First-principles data

With r2SCAN, we obtain for Ge1 Sc3 Se2 [Immm, orthorhombic] (uniaxial [100] strain of +3%) a volume of 21 Å³/atom.
With PBEsol, we obtain for In1 K1 S2 [P3m1, trigonal] a static permittivity of 11.
With r2SCAN, we obtain for Fe2BiSbO8 [Immm] (remark: not the ground state) a volume of 12 Å³/atom.
With HSE06, we obtain for Ag1 Au2 Y1 [P4/mmm, tetragonal] a density of states within about 0.2 eV of the Fermi level of 0.485 states/eV per atom and a mean Fermi velocity of 7.008 10⁵ m/s.
Calculations on SnGe2STe2 [P3m1] (at 4 GPa) with HSE06 yield a computed smallest direct gap of 0.532 eV.
With r2SCAN+D3(BJ), we obtain for InGaAlVAs4 [Pm] (+2.4% uniaxial strain along [100], other dimensions held) a largest spin moment on one atom of 1.932 μB, an energy relative to the unstrained cell of 4.827 meV/atom and a uniaxial stress, positive in tension of 2.653 GPa.
With HSE06, we obtain for Ag2TaPO6 [P-1] a computed band gap of 3.7 eV.
Calculations on Cu2 In1 S3 Sc1 Te1 [P1, triclinic] with HISS (remark: doubtful: the cell and its end members may not have kept one structure) yield an energy of mixing from Cu2In2S3Te and Cu2Sc2S3Te in the C2 structure of 35.98 meV/atom.
With RPA@r2SCAN, we obtain for Co1 Ru1 Sc1 Zr1 [F-43m, cubic] an energy of formation of -0.5 eV/atom.
Calculations on Au2 Br1 I1 [P-42_1m, tetragonal] with r2SCAN+D3(BJ) yield a hole mass (harmonic mean over directions) of 0.588 m_e.
Calculations on C4 Hf2 Mo1 Zr1 [Pmmm, orthorhombic] with PET-OMat-S (machine-learned potential) yield a bulk modulus of 249 GPa.
Calculations on L12 Fe3Ga [Pm-3m, cubic] (+2% (001) biaxial strain) with HSE03 yield a density of states within about 0.2 eV of the Fermi level of 0.488 states/eV per atom, a spin polarisation near the Fermi level of -48.67 %, a largest spin moment on one atom of 3.059 μB, an energy relative to the unstrained cell of -11.85 meV/atom and a mean in-plane stress, positive in tension of -3.090 GPa. Experiment gives unstrained Fe3Ga (Fm-3m) an ordered moment of 2.18 μB (for Fe, 298 K, site D).
With r2SCAN, we obtain for Cu1 Mg5 [P-62m, hexagonal] a phonon-limited resistivity at 300 K of 6 μΩ cm.
Calculations on F1 Si1 Sr1 [R-3m, rhombohedral] with PBEsol yield a volume of 20 Å³/atom.
With r2SCAN, we obtain for Co1 Pt1 [R-3m, rhombohedral] a net moment of 1.1 μB/atom. As measured, Co1 Pt1 (tetragonal, P4/mmm) has a saturation moment per atom of 1.18 μB (low temperature).
Calculations on K2HgBr2Cl2 [C2/m] with SOGGA (remark: doubtful: it includes the strain energy of another functional's geometry) yield an energy of mixing from K2HgCl4 and K2HgBr4 in the C2/m structure of 1.799 meV/atom.
Calculations on Pt2 Sc1 Y1 [P4/mmm, tetragonal] with PET-MAD-S 1.6 (machine-learned potential) yield a shear modulus (Hill average) of 35.22 GPa, a Young's modulus (Hill average) of 95.15 GPa, an elastic constant C11 of 139.8 GPa, an elastic constant C12 of 82.80 GPa, an elastic constant C13 of 89.91 GPa and an elastic constant C33 of 155.2 GPa.
With HSE06, we obtain for As2 Cd1 Pb1 [P-4m2, tetragonal] a density of states within about 0.2 eV of the Fermi level of 0.069 states/eV per atom.
With r2SCAN, we obtain for RbKAu2SeS [Amm2] (-0.5% biaxial strain in the (001) plane) a lattice constant a of 6.687 Å, a lattice constant b of 6.579 Å, a lattice constant c of 8.230 Å, a density of 5.775 g/cm³, a mean distance to the nearest neighbour of 2.680 Å and a shortest distance from S to its first shell of neighbours of 2.318 Å.
With r2SCAN+rVV10, we obtain for β-cristobalite SiO2 [I-42d, tetragonal] (uniaxial [110] strain of +1%) a computed smallest direct gap of 6.518 eV. Measurements on unstrained SiO2 (P42/mnm) find an optical gap of 8.75 eV (single crystal, 290 K, optical absorption threshold).
With HSE06, we obtain for As1 Ga1 (+4.5% [001]/[110] shear strain) (remark: without LO-TO splitting) a top optical phonon of 274 cm-1. As measured, unstrained As1 Ga1 (F-43m) has a highest zone-centre phonon of 269.1 cm⁻¹ (polycrystal, 295 K, micro-Raman).
With r2SCAN, we obtain for Ge1 Mo1 N4 Na2 [I-4, tetragonal] (uniaxial [001] strain of -0.8%) a mean transverse strain of 0.282 %.
Calculations on Sb1 Sc2 Te1 [R-3m, rhombohedral] with HSE06 yield a computed band gap of 0.0 eV.
With HSE06, we obtain for Mg2 Rh1 [C2/c, monoclinic] (remark: without LO-TO splitting) a top optical phonon of 381 cm-1.